Calculated properties

| Compound | Symmetry | System | Theory | Average volume per atom [A^3/atom] | observed |
|---|---|---|---|---|---|
| ordered Zr0.25Hf0.75Si | #7 | - | r²SCAN | 17.1 | - |
| LiAgGeS3 | #4 | - | GGA-PBE | 21.9 | - |
| CdI2-type SnSe2 | - | -3% biaxial strain in the (0001) plane | PBE+D3(BJ) | 24.8 | unstrained SnSe2 (P-3m1): volume = 25.74 Å³/atom (diffraction) |
| ordered Mg0.4Zn0.6O | #44 | -1% biaxial strain in the (010) plane | rigid-ion Morse (force field) | 11.7 | - |
| α-LiFeO2-type LiInO2 | - | -1.5% biaxial strain in the (001) plane | MACE-MPA-0+D3(BJ) (machine-learned potential) | 10.8 | - |
| FeZnSSe | Cm | +0.8% biaxial strain in the (001) plane | GGA-PBE | 21.2 | - |
| Fe4CoPt3 | #139 | +1.2% biaxial strain in the (001) plane | PET-OMat-S (machine-learned potential) | 13.5 | - |
| ScPt3B | #221 | - | PET-MAD-S 1.6 (machine-learned potential) | 15.2 | - |
| SnGeS4 | Cmmm | - | MACE-MPA-0 (machine-learned potential) | 22.2 | - |
| HfPtSi | #216 | +1% biaxial strain in the (110) plane | PET-MAD-S 1.6 (machine-learned potential) | 18.8 | unstrained HfPtSi (Pnma): volume = 15.91 Å³/atom (diffraction) |
| klockmannite CuSe | - | - | vdW-DF-cx | 20.5 | volume = 19.31 Å³/atom (diffraction) |
| SnGe4Se5 | I4/mmm | - | MACE-MPA-0 (machine-learned potential) | 23.7 | - |
| GeSb2SeTe3 | #44 | - | GGA-PBEsol | 30.1 | - |
| LiSbS2 | #123 | - | GGA-PBEsol | 19.4 | - |
| CdZn4S5 | R3m | -2.4% biaxial strain in the (10-10) plane | Stillinger-Weber (force field) | 20.2 | - |
| brookite (TiO2) | - | - | PET-OMat-S (machine-learned potential) | 11.0 | volume = 10.72 Å³/atom (diffraction) |
| Cs6OCl4 | #167 | - | GGA-PBE | 41.0 | volume = 38.18 Å³/atom (diffraction) |
| Ge2SbVO6 | #38 | - | GGA-PBE | 17.0 | - |
| ordered In0.5Ga0.5N | #8 | -1.5% uniaxial strain along [010] | GGA-PBEsol | 13.3 | - |
| MgZn2O3 | #36 | -3% biaxial strain in the (001) plane | rigid-ion Morse (force field) | 11.5 | - |
| GaN | #194 | started as P63/mmc | LDA | 11.0 | GaN (P63mc): volume = 11.52 Å³/atom (diffraction) |
| zinc-blende GaAs | F-43m | - | PET-OMat-S+D3(BJ) (machine-learned potential) | 23.0 | volume = 22.59 Å³/atom (diffraction) |
| Mg3Au | #194 | +0.8% biaxial strain in the (0001) plane | GGA-PBEsol | 20.1 | unstrained Mg3Au (P63/mmc): volume = 19.72 Å³/atom (diffraction) |
| HgAsSe2 | #166 | - | r²SCAN | 23.1 | - |
| In3P2As | #20 | - | GFN1-xTB (tight binding) | 27.0 | - |
| GeC | #156 | -1.5% biaxial strain in the (0001) plane | GGA-PBEsol | 11.6 | - |
| CrFe2Co2Ni7 | #115 | - | vdW-DF-cx | 10.6 | - |
| CoPt2Cu2 | R3m | -1.5% uniaxial strain along [11-20] | GGA-PBEsol | 12.9 | - |
| ordered AlAs0.5Sb0.5 | #115 | +2% biaxial strain in the (001) plane | r²SCAN | 26.6 | - |
| body-centered cubic Ta | - | at 8 GPa | r²SCAN | 17.5 | Ta (Im-3m) at ambient pressure: volume = 18.06 Å³/atom (diffraction) |
| ZrNbO4 | R-3m | - | GGA-PBE | 10.9 | - |
| ordered LaIn0.5Ga0.5O3 | #146 | - | MACE-MPA-0 (machine-learned potential) | 14.5 | - |